DFT results

trigonal Cr2AgLi3O8 [P-3], no spin
functional: r2SCAN
volume: 11 Å³ per atom

tetragonal AuBaSF [P4/nmm]
functional: r2SCAN+rVV10
volume: 20 Å³ per atom

thiogallate-type cadmium thioaluminate
functional: r2SCAN+rVV10
volume: 22 Å³ per atom
experiment: volume 22.82 Å³/atom (diffraction)

BaGaH5 [P63mc]
functional: r2SCAN
volume: 12 Å³ per atom

tetragonal ZrAsS [P4/nmm]
functional: PBE
volume: 18 Å³ per atom

Sn4Se3Cl2 [P-3m1]
functional: r2SCAN+rVV10
volume: 28 Å³ per atom

orthorhombic BiBrCl2 [Cmcm]
functional: r2SCAN+D4
volume: 31 Å³ per atom

CsNa2PS4 [I-42m]
functional: r2SCAN+rVV10
volume: 27 Å³ per atom

orthorhombic Cu6Li19Cl17 [Cmmm]
functional: optB86b-vdW
volume: 16 Å³ per atom

monoclinic MnLi2F5 [C2/m]
functional: r2SCAN+U
volume: 11 Å³ per atom
experiment: MnLi2F5 (C2/c): volume 10.62 Å³/atom (diffraction)

hexagonal W4CsS8 [P-6m2]
functional: r2SCAN+rVV10
volume: 24 Å³ per atom

K3(NO2)2I [C2/m]
functional: r2SCAN
volume: 24 Å³ per atom

orthorhombic Pt2RuLa7 [Cmc2_1]
functional: PBEsol
volume: 28 Å³ per atom

tetragonal SrRb2H2F2 [I4/mmm]
functional: r2SCAN+rVV10
volume: 23 Å³ per atom

orthorhombic In2ZnCl4 [Pnma]
functional: r2SCAN+rVV10
volume: 28 Å³ per atom

rhombohedral PbPo6Te2 [R-3]
functional: r2SCAN
volume: 36 Å³ per atom